Computed values

DFT (PBE) run on CdGe2Na2S6 (Cc, no. 9) finished: E_form = -0.69 eV/atom
MS2 run on antifluorite Mg2Pb finished: second-order elastic constant C33 = 68.3 GPa, second-order elastic constant C44 = 28.2 GPa, second-order elastic constant C66 = 28.2 GPa; vs experimental value: C44 = 30.9 GPa
r2SCAN+rVV10 run on rhombohedral Sb2Te3 (R-3m) finished: cell parameter a = 4.284 Å, c-axis length = 31.000 Å; vs experimental value: a = 4.25, c = 30.48 Å (hexagonal)
B3LYP run on CsCu2I3 (Cmcm, no. 63) (remark: it relaxed far from the starting structure) finished: calculated minimum direct band gap = 3.65 eV
rVV10 run on CuCd(SeO3)2 (P21/c) finished: E_form = -0.93 eV/atom
HSEsol run on B4W (P63/mmc, no. 194) finished: K0 = 323 GPa; vs experimental value: B4W (hexagonal hP10, P63/mmc): bulk modulus = 262.5 GPa (single crystal, 295 K, single-crystal X-ray diffraction under pressure to 54 GPa)
rVV10 run on Mn2Sc Laves phase finished: mean atomic volume = 14.1 A^3/atom
HSE06+D3 run on trigonal Bi2Mg3 finished: calculated bandgap energy = 0.29 eV; vs experimental value: Bi2Mg3 (amorphous): optical gap = 0.26 eV (film, 85 K, as deposited, unannealed, optical absorption)
OFR2 run on A15 Nb3Pb (Pm-3n) finished: magnetization M = 0.00 Bohr magnetons per atom
PET-MAD (a learned potential that was trained on r2SCAN), at its own relaxed structure and not DFT's run on CsCl-type AuSc finished: E_form = -0.85 eV/atom; vs experimental value: formation enthalpy = -152 kJ/mol
DFT (PBE) run on Nd2O7Zr2 (Fd-3m, no. 227) finished: E_form = -3.42 eV/atom; vs experimental value: formation enthalpy = -967.24 kcal/mol (298 K)
DFT-LDA run on B6Pr (Pm-3m, no. 221) finished: mean atomic volume = 9.8 A^3/atom; vs experimental value: volume = 10.00 Å³/atom (diffraction)